Computed values

Q: What does HSE06+D3 give for Ag₂TeI₆ [R3̄]?
A: The calculated band gap Eg is 2.33 eV.

Task: estimate the DFT-r2SCAN result for BaLuCuTe3 [Cmcm].
Answer: E_form -1.43 eV per atom

Task: estimate the DFT-PBEsol result for Ga₂CrAs₂ [Ibam].
Answer: DOS within ~0.2 eV of EF 0.220 states/eV per atom, spin polarisation near the Fermi level 39.18 % and largest on-site spin moment 1.833 μB

Q: What does DFT-r2SCAN give for LiCa2RuO6 [I4/m]?
A: The V/N is 11.0 Å^3/atom.

Q: What does DFT-PBEsol give for K₂Fr₄ICl₅ [P3̄m1] (external pressure of 6 GPa)?
A: The directionally averaged hole effective mass (harmonic mean) is 0.972 mₑ.

Q: What does DFT-PBEsol give for chalcopyrite CuAlSe2 [I-42d] (+1.5% biaxial strain in the (100) plane)?
A: The V/N is 21.6 Å^3/atom.
When unstrained CuAlSe2 (I-42d) is measured, the volume is 21.54 Å³/atom (diffraction).

Task: estimate the vdW-DF2 result for W₃ReS₇Te [P3m1] (remark: doubtful).
Answer: DOS within ~0.4 eV of EF 0.288 states/eV per atom and largest on-site spin moment 0.001 μB

Task: estimate the MACE-MPA-0 (machine-learned potential) result for HfNb₂Pb₃O₉ [P3̄m1].
Answer: lowest q = 0 optical phonon frequency ν_opt (minus sign if imaginary) -53.82 cm-1

Q: What does rVV10 give for Bi₄SSeTe₄ [Cm]?
A: The V/N is 33.3 Å^3/atom.

Q: What does DFT-HSE06 give for In₃Rh₄Sc [R3̄m]?
A: The V/N is 16.3 Å^3/atom.

Q: What does DFT-PBEsol give for NiPd₃Mn₂ [C2/m]?
A: The average distance from the Mn site to its 12 nearest neighbors is 2.702 angstrom.

Q: What does SG4 give for CdHgSTe [R3m] (remark: without LO-TO splitting)?
A: The top zone-centre optical mode is 257 cm-1.

Q: What does DFT (LDA) give for ZrSr₂O₂S₂ [I4/mmm]?
A: The E_form is -2.91 eV per atom.

Task: estimate the SCAN result for HfZrSi2 [P4/mmm].
Answer: V/N 19.1 Å^3/atom

Q: What does HSEsol give for GaNiKF₆ [P312] (↑↑↓ spin order) (remark: doubtful: the k-mesh, or the interpolation on it, may be too coarse)?
A: The magnetic energy difference E − E(FM start) is -0.349 meV per Ni atom.

Task: estimate the DFT-PBEsol result for Ni₅CoFeMn [P4/mmm].
Answer: V/N 10.7 Å^3/atom